Compound  Symmetry  System  Functional  Result  experimental value
InP  -  +1% equibiaxial strain in (110)  DFT (PBEsol)  density 4.699 g/cm³; mean distance to the nearest neighbour 2.553 Å; shortest distance from P to its first shell of neighbours 2.553 Å; longest distance from P to its first shell of neighbours 2.563 Å; strain normal to the (110) plane -0.695 %  unstrained InP (cubic -43m, F-43m): density 4.787 g/cm³
Li4SeS  R-3m  2/2 superlattice  DFT (PBEsol)  density 2.359 g/cm³; mean distance to the nearest neighbour 2.479 Å; lattice constant a 4.104 Å; lattice constant c 40.18 Å; mean distance from S to its 8 nearest neighbours 2.483 Å; mean distance from Se to its 8 nearest neighbours 2.544 Å  -
Al3NiCu  P3m1  -  DFT (PBEsol)  density 4.840 g/cm³; mean distance to the nearest neighbour 2.424 Å; lattice constant a 4.061 Å; lattice constant c 4.881 Å; mean distance from the Cu site to its 11 nearest neighbours 2.573 Å  -
PbSn3Te4  Pm-3m  -  DFT (PBEsol)  density 7.052 g/cm³; mean distance to the nearest neighbour 3.162 Å; lattice constant a 6.323 Å; mean distance from Pb to its 6 nearest neighbours 3.162 Å; mean distance from Sn to its 6 nearest neighbours 3.162 Å  -
β-MgPd3  -  -  DFT (PBEsol)  density 9.581 g/cm³; mean distance to the nearest neighbour 2.761 Å; lattice constant a 3.905 Å; mean distance from the Mg site to its 12 nearest neighbours 2.761 Å  -
cubic SrF2  Fm-3m  -0.8% biaxial strain in the (001) plane  DFT (PBEsol)  density 4.393 g/cm³; mean distance to the nearest neighbour 2.489 Å; shortest distance from Sr to its first shell of neighbours 2.489 Å; longest distance from Sr to its first shell of neighbours 2.489 Å; strain normal to the (001) plane 0.611 %  unstrained SrF2 (Fm-3m): density 4.24 g/cm³ (293 K)
Rb2IF  P4/mmm  -  DFT (PBEsol)  density 3.333 g/cm³; mean distance to the nearest neighbour 3.403 Å; mean distance from I to its 6 nearest neighbours 3.404 Å; mean distance from F to its 6 nearest neighbours 3.404 Å  -
Pt3Ir  Pm-3m  -  DFT (PBEsol)  density 21.90 g/cm³; mean distance to the nearest neighbour 2.752 Å; lattice constant a 3.892 Å; mean distance from Pt to its 12 nearest neighbours 2.752 Å; mean distance from Ir to its 12 nearest neighbours 2.752 Å  -
NaK3H4  Pm-3m  -  DFT (PBEsol)  density 1.484 g/cm³; mean distance to the nearest neighbour 2.723 Å; lattice constant a 5.446 Å; mean distance from Na to its 6 nearest neighbours 2.723 Å; mean distance from K to its 6 nearest neighbours 2.723 Å  -
antifluorite Mg2Si  -  -1.5% equibiaxial strain in (001)  r2SCAN meta-GGA  density 2.060 g/cm³; mean distance to the nearest neighbour 2.718 Å; shortest distance from Si to its first shell of neighbours 2.718 Å; longest distance from Si to its first shell of neighbours 2.718 Å; strain normal to the (001) plane 0.577 %  unstrained Mg2Si (fluorite, Fm-3m): density 1.94 g/cm³ (293 K)
NbWSi4  P4/mmm  -  DFT (PBEsol)  density 7.761 g/cm³; mean distance to the nearest neighbour 2.634 Å; lattice constant a 3.224 Å; lattice constant c 8.010 Å; mean distance from the Nb site to its 10 nearest neighbours 2.665 Å  -
Y2ZnHg  Fm-3m  -  DFT (PBEsol)  density 7.873 g/cm³; mean distance to the nearest neighbour 3.121 Å; lattice constant a 7.207 Å; mean distance from Zn to its 8 nearest neighbours 3.121 Å; mean distance from Hg to its 8 nearest neighbours 3.121 Å  -
LiF  -  +2% strain applied along the [001] axis  DFT (PBEsol)  density 2.659 g/cm³; mean distance to the nearest neighbour 1.992 Å; shortest distance from F to its first shell of neighbours 1.992 Å; longest distance from F to its first shell of neighbours 2.042 Å; mean transverse strain -0.484 %  unstrained LiF (Fm-3m): density 2.64 g/cm³ (single crystal, 295.4 K)
In2MgGeN4  I-4  -  DFT (PBEsol)  density 5.885 g/cm³; mean distance to the nearest neighbour 1.974 Å; lattice constant a 4.756 Å; lattice constant c 9.547 Å; mean distance from the In site to its 4 nearest neighbours 2.159 Å  -
MoNbTa  P3m1  -  DFT (PBEsol)  density 12.23 g/cm³; mean distance to the nearest neighbour 2.754 Å; lattice constant a 4.504 Å; lattice constant c 2.857 Å; mean distance from the Nb site to its 8 nearest neighbours 2.794 Å  -
Ga4As3P  P-43m  -  DFT (PBEsol)  density 5.045 g/cm³; mean distance to the nearest neighbour 2.404 Å; lattice constant a 5.604 Å; mean distance from As to its 4 nearest neighbours 2.442 Å; mean distance from P to its 4 nearest neighbours 2.381 Å  -
B2 AlRu  Pm-3m  +1.6% strain applied along the [110] axis  DFT (PBEsol)  density 8.006 g/cm³; mean distance to the nearest neighbour 2.569 Å; shortest distance from Al to its first shell of neighbours 2.569 Å; longest distance from Al to its first shell of neighbours 2.600 Å; mean transverse strain -0.408 %  unstrained AlRu (CsCl type (B2), Pm-3m): density 7.87 g/cm³ (theoretical density)
HfTi2C3  P-3m1  -  DFT (PBEsol)  density 8.035 g/cm³; mean distance to the nearest neighbour 2.190 Å; lattice constant a 3.121 Å; lattice constant c 7.603 Å; mean distance from the Ti site to its 6 nearest neighbours 2.176 Å  -
NiIrRu2  P-6m2  -  DFT (PBEsol)  density 14.54 g/cm³; mean distance to the nearest neighbour 2.570 Å; lattice constant a 2.675 Å; lattice constant c 8.347 Å; mean distance from the Ir site to its 12 nearest neighbours 2.662 Å  -
LiKS  F-43m  -  DFT (PBEsol)  density 1.695 g/cm³; mean distance to the nearest neighbour 2.918 Å; mean distance from Li to its 4 nearest neighbours 2.918 Å; mean distance from K to its 4 nearest neighbours 2.918 Å  -
AlNiRuNb  P4mm  -  DFT (PBEsol)  density 8.456 g/cm³; mean distance to the nearest neighbour 2.563 Å; lattice constant a 2.966 Å; lattice constant c 6.245 Å; mean distance from the Nb site to its 14 nearest neighbours 2.828 Å  -
MgCNi3  Pm-3m  -1.2% biaxial strain in the (001) plane  DFT (PBEsol)  density 6.678 g/cm³; mean distance to the nearest neighbour 2.025 Å; shortest distance from Mg to its first shell of neighbours 2.635 Å; longest distance from Mg to its first shell of neighbours 2.662 Å; strain normal to the (001) plane 0.801 %  -
Ca2Sb  I4/mmm  -  DFT (PBEsol)  density 3.643 g/cm³; mean distance to the nearest neighbour 3.172 Å; lattice constant a 4.716 Å; lattice constant c 16.56 Å; mean distance from the Sb site to its 9 nearest neighbours 3.305 Å  a = 4.69, c = 16.39 Å (tetragonal); Ca2Sb (I4mm): density 3.65 g/cm³ (single crystal)
AuCu3-type In3Sc  -  -  DFT (PBEsol)  density 7.319 g/cm³; mean distance to the nearest neighbour 3.149 Å; lattice constant a 4.454 Å; mean distance from the In site to its 12 nearest neighbours 3.149 Å  a = 4.477 Å (Cu3Au type)
Sr4H4BrCl3  I4mm  -  DFT (PBEsol)  density 3.859 g/cm³; mean distance to the nearest neighbour 2.665 Å; lattice constant a 5.786 Å; lattice constant c 13.90 Å; mean distance from Cl to its 9 nearest neighbours 3.119 Å; mean distance from Br to its 9 nearest neighbours 3.150 Å  -
rock-salt ScP  Fm-3m  -  DFT (PBEsol)  density 3.477 g/cm³; mean distance to the nearest neighbour 2.627 Å; lattice constant a 5.254 Å; mean distance from the P site to its 6 nearest neighbours 2.627 Å  density 3.28 g/cm³ (X-ray), a = 5.309 Å (NaCl type, 298 K)
rock-salt ZrN  Fm-3m  -  DFT (PBEsol)  density 7.410 g/cm³; mean distance to the nearest neighbour 2.276 Å; lattice constant a 4.552 Å; mean distance from the Zr site to its 6 nearest neighbours 2.276 Å  density 7.32 g/cm³ (cubic, 293 K), a = 4.578 Å (fcc)
ZnTe  F-43m  -0.8% biaxial strain in the (001) plane  DFT (PBEsol)  density 5.785 g/cm³; mean distance to the nearest neighbour 2.620 Å; shortest distance from Te to its first shell of neighbours 2.620 Å; longest distance from Te to its first shell of neighbours 2.620 Å; strain normal to the (001) plane 0.942 %  unstrained ZnTe (zincblende, F-43m): density 5.636 g/cm³
Ga3Ti  P4/mmm  -  r2SCAN meta-GGA  density 6.407 g/cm³; mean distance to the nearest neighbour 2.784 Å; lattice constant a 2.788 Å; lattice constant c 8.572 Å; mean distance from the Ga site to its 12 nearest neighbours 2.901 Å  -
IrRu  P4/mmm  -  DFT (PBEsol)  density 17.80 g/cm³; mean distance to the nearest neighbour 2.681 Å; lattice constant a 2.681 Å; lattice constant c 3.804 Å; mean distance from the Ru site to its 12 nearest neighbours 2.684 Å  -
SnTa3  Pm-3n  -  DFT (PBEsol)  density 15.07 g/cm³; mean distance to the nearest neighbour 2.709 Å; lattice constant a 5.263 Å; mean distance from Sn to its 12 nearest neighbours 2.942 Å  a = 5.278 Å (X-ray diffraction)
bcc Sr  -  -  DFT (PBEsol)  density 2.840 g/cm³; mean distance to the nearest neighbour 4.052 Å; lattice constant a 4.679 Å; mean distance from the Sr site to its 8 nearest neighbours 4.052 Å  density 2.52 g/cm³ (γ, bcc, high-temperature phase, actual measurement temperature unclear), a = 4.87 Å (β, bcc, above 547 C)